HSE06@PBE predicts that monoclinic HfO2 (space group P21/c) (-2.25% biaxial strain in the (001) plane, other dimensions held) has a calculated smallest direct gap of 6.013 eV. When unstrained HfO2 (monoclinic, P21/c) is measured, the smallest direct gap is 5.61 eV (powder, 300 K, diffuse reflectance).

DFT (PBE) gives YNbO4 (space group P2/c) a calculated smallest direct gap of 3.760 eV. Measurements on YNbO4 (C2/c) find an optical gap of 4.4 eV (luminescence excitation spectrum).

DFT (PBE) predicts that ordered AlAs<sub>0.75</sub>Sb<sub>0.25</sub> (space group Cm) (+0.5% biaxial strain in the (010) plane) has a calculated smallest direct gap of 0.887 eV.

DFT (PBEsol) predicts that BC8 C (+2.4% biaxial strain in the (110) plane, other dimensions held) has a calculated smallest direct gap of 2.357 eV. As measured, unstrained C (diamond, Fd-3m) has a smallest direct gap of 7.3 eV (298 K).